First-principles data

[DFT (PBEsol)] tetragonal Ni3Co3Cu2 in P4mm, No. 99: volume = 11 A^3/atom
[DFT (PBEsol)] trigonal LiNa3S4 in P-3m1, No. 164 (remark: doubtful: the cell is unstable against strain in DFT): C11 = 55.97 GPa, C12 = 28.98 GPa, C13 = 9.40 GPa, C33 = 57.55 GPa, C44 = -9.67 GPa
[MACE-MPA-0 (machine-learned potential)] monoclinic TiNb2HfC4 in C2/m, No. 12, (100) in-plane biaxial strain of -0.5%: volume = 11 A^3/atom
[PBE+D3(BJ)] rhombohedral ZnMgNBr in R3m, No. 160, external pressure of 1 GPa: hole effective mass (harmonic mean over directions) = 0.671 m_0
[DFT (PBE)] monoclinic La2SrP2Cl2 in Cc, No. 9: volume = 27 A^3/atom
[r2SCAN meta-GGA] hexagonal MoNbN2 in P-6m2, No. 187, (0001) in-plane biaxial strain of -2%: D(E) averaged from about 0.2 eV below to about 0.2 eV above EF = 0.513 states/eV per atom, ⟨vF⟩ = 3.606 10⁵ m/s, energy difference ΔE with respect to the unstrained lattice = 19.30 meV/atom, mean in-plane stress σ∥ (positive = tensile) = -14.72 GPa
[DFT (PBEsol)] rhombohedral WIn6O12 in R-3, No. 148, (0001) in-plane biaxial strain of -0.75%: lattice parameter along the a axis = 9.429 Å, lattice constant c = 8.999 Å, mass density = 7.655 g/cm3, ⟨dNN⟩ = 2.012 Å, minimum distance from W to its nearest neighbors = 1.930 Å, maximum distance from W to its first-shell neighbors = 1.930 Å [experiment: unstrained WIn6O12 (R-3): a = 9.472, c = 8.939 Å (diffraction)]
[r2SCAN meta-GGA] RbThCuS3 in Cmcm (remark: doubtful): hole effective mass (harmonic mean over directions) = 1.129 m_0
[PET-OMat-S (machine-learned potential)] FePd in P63/mmc, +3.6% shear strain between [1-100] and [0001]: energy difference ΔE with respect to the unstrained lattice = 3.695 meV/atom, τ = 2.337 GPa
[PET-OMat-S (machine-learned potential)] zinc-blende CuCl in F-43m, No. 216: G_VRH = 10.09 GPa, Hill-averaged Young's modulus = 28.44 GPa, C11 = 59.35 GPa, C12 = 48.30 GPa, C44 = 15.10 GPa, Poisson's ratio νH in the Hill approximation = 0.409 [experiment: shear modulus = 8.78 GPa (zincblende, Hill average from single-crystal stiffnesses, ultrasonic pulse), Young's modulus = 24.8 GPa, C11 = 47 GPa (sphalerite, 300 K), C12 = 36.3 GPa (sphalerite), C44 = 13.6 GPa (single crystal, 300 K), Poisson's ratio = 0.396 (zincblende, Hill average from single-crystal stiffnesses, ultrasonic pulse)]
[SevenNet-0+D3(BJ) (machine-learned potential)] Sb2Te3 in R-3m, at 4.5 GPa: G_VRH = 16.27 GPa, Hill-averaged Young's modulus = 45.46 GPa, C11 = 92.88 GPa, C12 = 50.92 GPa, C13 = 71.04 GPa, C33 = 103.4 GPa [experiment: Sb2Te3 (R-3m) at ambient pressure: shear modulus = 18 GPa (polycrystal, 300 K, resonant ultrasound), Young's modulus = 45 GPa (polycrystal, 300 K, resonant ultrasound)]
[HSE06 hybrid DFT] rock-salt CrN in Fm-3m (remark: not the ground state): maximum local spin moment = 2.514 Bohr magnetons [experiment: ordered moment = 2.4 μB (for Cr, in the orthorhombic phase below the Néel point, by neutron diffraction)]
[PET-OMAD-S (machine-learned potential)] rhombohedral Bi2Pb2Te5 in R3m, No. 160 (remark: doubtful: it includes the strain energy of another functional's geometry): ΔEf = -0.2 eV per atom [experiment: Bi2Pb2Te5 (P-3m1): formation enthalpy = -225 kJ/mol]
[DFT (PBEsol)] monoclinic GeSi9 in Cm, No. 8, [010] axis strained uniaxially by +2% (remark: doubtful: the gap is so narrow that the bands may be inverted): hole effective mass (harmonic mean over directions) = 0.206 m_0
[rVV10] trigonal GeSb4Te7 (remark: doubtful: the gap is so narrow that the bands may be crossed or inverted): computed E_gap = 0.1 eV [experiment: GeSb4Te7 (amorphous): optical gap = 0.5 eV (film, optical transmission)]
[DFT (PBE)] rhombohedral Fe2LuO4 in R-3m, No. 166, spin polarisation off: D(E) averaged from about 0.2 eV below to about 0.2 eV above EF = 1.002 states/eV per atom